First-principles data

1. SbGaAsN (I212121): PBEsol energy of formation 0.12 eV per atom
2. Co3BGe (I4/mcm): PBE energy of formation -0.14 eV per atom
3. Sr2HfNbO6 (P4/mmm): PBE energy of formation -3.18 eV per atom
4. CaInAs (P3m1): PBEsol energy of formation -0.66 eV per atom
5. CdO (Fm-3m): PBEsol energy of formation -1.08 eV per atom [experiment: formation enthalpy -258.35 kJ/mol (monteponite)]
6. Mg6GaSb (P-6m2): LDA+SOC (remark: doubtful: it includes the strain energy of another functional's geometry) energy of formation -0.11 eV per atom
7. CuZnO2 (P3m1): SCAN (remark: doubtful: it includes the strain energy of another functional's geometry) energy of formation -1.07 eV per atom
8. Cs2Ge2Br3I3 (Cm): PBEsol energy of formation -1.16 eV per atom
9. cubic Ag2O (Pn-3m): WC energy of formation -0.08 eV per atom [experiment: formation enthalpy -31 kJ/mol (298 K, Kubaschewski thermochemical tables)]
10. Sn2SSe3 (P-3m1), P-3m1 order with 25% unlike pairs: PBE+D3(BJ) energy of formation -0.41 eV per atom
11. Na5Cl4Br (R-3m): r²SCAN+D4 (remark: doubtful: it includes the strain energy of another functional's geometry) energy of formation -2.09 eV per atom
12. Mg2ZrTiO6 (P4mm): PBEsol energy of formation -2.86 eV per atom
13. MgCdHg8Se10 (P3m1): MACE-MPA-0 (machine-learned potential) energy of formation -0.36 eV per atom
14. InGaSb2 (P3m1): SCAN (remark: doubtful: it includes the strain energy of another functional's geometry) energy of formation -0.13 eV per atom
15. Ba2Ag2PSb (P-6m2): SevenNet-0 (machine-learned potential) energy of formation -0.78 eV per atom
16. BaCrSb2 (I4/mmm): SCAN (remark: not the ground state; doubtful: it includes the strain energy of another functional's geometry) energy of formation -0.65 eV per atom